Simulation summary

1. scheelite-type PbWO4 (space group I41/a), (001) surface, 6.1 Å film: PBE E_surf 0.21 J/m2
2. Al2SrSi2 (space group P-3m1), (10-11) slab, film 13.0 angstroms in thickness: PBE+D3(BJ) electron work function 3.53 eV
3. Pb3Sn2Si3 (space group P3m1): PET-OMat-S (machine-learned potential) V/N 32.0 Å³ per atom
4. HfZrO4 (space group P21): PBEsol (remark: doubtful) direction-averaged hole mass mh (harmonic mean) 2.684 m_0
5. W2MoS5Se (space group Cm), sheet, 1 layer: PBE+D3(BJ) formation energy from the elements -0.81 eV/atom
6. rock-salt niobium carbide (space group Fm-3m): PBE V/N 11.3 Å³ per atom [experiment: volume 11.16 Å³/atom (diffraction)]
7. SnGe4SeTe4 (space group R3m), (11-20) slab, film 8.4 angstroms in thickness: LDA ionisation energy 5.01 eV
8. InSe (indium monoselenide) (space group Pnnm), (010) slab, film 11.1 angstroms in thickness: r2SCAN calculated energy gap 0.00 eV [experiment: bulk InSe (phase not stated): band gap 1.19 eV (single crystal, 293 K)]